Calculated properties

alpha-Zn3(PO4)2 (C2/c)
functional: hybrid DFT (HSE06)
calculated band gap: 5.5 eV

BaCdOTe (P6_3mc)
functional: DD-RSH-CAM with spin-orbit coupling
calculated band gap: 2.8 eV

Cu2SiS3 (Cmc2_1)
functional: hybrid DFT (HSE06)
calculated band gap: 2.4 eV
experimental value: Cu2SiS3 (phase not stated): band gap = 2.56 eV

dibarium nitride (Ba2N) (R-3m)
functional: optB86b-vdW
calculated band gap: 0.0 eV
experimental value: band gap = 0 eV (metallic, no gap)

BaGeTeO6 (P-6c2)
functional: DD-RSH-CAM with spin-orbit coupling
calculated band gap: 7.0 eV

Mg2Zn3SeS4 (Cm)
functional: TASK
calculated band gap: 4.0 eV

CuHgInTe3 (Cm)
functional: hybrid DFT (HSE06)
calculated band gap: 0.5 eV

Y3InO6 (R-3)
functional: hybrid DFT (HSE06)
calculated band gap: 5.2 eV
experimental value: Y1.5In0.5O3 (alloy, Ia-3): band gap = 4.7 eV (film, UV-vis transmission)

Mg2HgCdTe4 (I-42m)
functional: DD-r2SCANH with spin-orbit coupling
calculated band gap: 1.9 eV

Na2GeO3 (P212121)
functional: hybrid DFT (HSE06)
calculated band gap: 4.7 eV

K2BaO2 (P-3m1)
functional: hybrid DFT (HSE06)
calculated band gap: 3.8 eV

monoclinic perovskite bismuth scandate
functional: r2SCANh
calculated band gap: 4.0 eV

La3In5O12 (Ia-3d)
functional: r2SCANh
calculated band gap: 3.6 eV

Na5CuI4 (I4/mmm)
functional: hybrid DFT (HSE06)
calculated band gap: 1.8 eV

AgMg2GaTe4 (I-42m)
functional: hybrid DFT (HSE06)
calculated band gap: 2.2 eV

Na2CuAs (Cmcm)
functional: hybrid DFT (HSE06)
calculated band gap: 1.3 eV

sodium selenate (Na2SeO4) (P2_1/c)
functional: hybrid DFT (HSE06)
calculated band gap: 3.6 eV

Pr3O4Br (Cmcm)
functional: hybrid DFT (HSE06)
remark: 4f levels left out
calculated band gap: 5.2 eV

NaRa3Ti5Ta3O21 (Cmc2_1)
functional: DFT (r2SCAN)
calculated band gap: 2.7 eV

Cu2Ta4O11 (C2/c)
functional: hybrid DFT (HSE06)
calculated band gap: 2.5 eV

GdTa3O9 (P2_1/m)
functional: DFT (r2SCAN)
calculated band gap: 3.9 eV

Cu2ZnGeTe2S2 (Fmm2)
functional: hybrid DFT (HSE06)
calculated band gap: 0.4 eV

LaFeTeO6 (P-31c)
functional: hybrid DFT (HSE06)
calculated band gap: 3.8 eV

SrSi2B2O8 (Pnma)
functional: hybrid DFT (HSE06)
calculated band gap: 7.5 eV